DFT results

In experiments on CuReO4 (phase not stated), the density is 5.7 g/cm³. Within r2SCAN+U, CuReO4 [P3121] is found to have a density of 5.14 g/cm³ and an energy above competing phases of 19 meV/atom. orthorhombic calcium carbide CaC$_{2}$ [#63] was studied in DFT (r2SCAN), where its net magnetic moment equals 0.00 μB per atom. Experimentally, Y2S3 (P21/m) has a volume of 23.57 Å³/atom (293 K, diffraction). Within DFT (r2SCAN), Y2S3 [Immm] is found to have a volume of 26.3 Å³ per atom. Within DFT (r2SCAN), orthorhombic praseodymium nickel phosphide PrNi$_{5}$P$_{2}$ [#71] is found to have a bulk modulus of 163 GPa. B2AsP [P-4m2] (temperature: 300) was studied in Boltzmann equation in r2SCAN+rVV10, where its mean lattice thermal conductivity in r2SCAN with dispersion forces at 300 K equals 417.9 W/(m K), its lattice thermal conductivity in its worst direction at 300 K by the Boltzmann equation in r2SCAN equals 352.99 W/(m K), its ratio of the best direction's lattice thermal conductivity to the worst's at 300 K by the Boltzmann equation in r2SCAN equals 1.28, its mean width of the phonons, as a share of their frequency, at 300 K by the Boltzmann equation in r2SCAN equals 0.10 % and its share of the lattice thermal conductivity that is tunnelling between modes at 300 K by the Boltzmann equation in r2SCAN equals 0.03 %. Within r2SCAN+DMFT at 600 K with no U on the anions, paramagnetic, at long wavelengths, NiCoMn2O6 [R3] (double counting: following, bands: r2scan, kelvin: 600, wavelength: 633) is found to have a long-wave refractive index by DMFT of 2.46. Al2B2O [R-3m] was studied in DFT (PBEsol), where its shear modulus equals 94 GPa and its Young's modulus equals 239 GPa. orthorhombic molybdenum ruthenium boride MoRuB$_{4}$ [#59] (spin-orbit: if heavy) was studied in DFT (r2SCAN), where its phonon-limited resistivity at 300 K along the best direction in r2SCAN, with any correction for spin-orbit coupling equals 5.39 μΩ cm, its ratio of the highest to the lowest resistivity by direction in r2SCAN, with any correction for spin-orbit coupling equals 7.13, its phonon-limited resistivity at 77 K by Ziman's formula equals 0.66 μΩ cm, its rise of the phonon-limited resistivity with temperature at 300 K in r2SCAN, with any correction for spin-orbit coupling equals 0.478 % per K, its Drude lifetime of the electrons at 300 K in r2SCAN, with any correction for spin-orbit coupling equals 22.1 fs and its plasma energy in r2SCAN, with any correction for spin-orbit coupling equals 4.51 eV.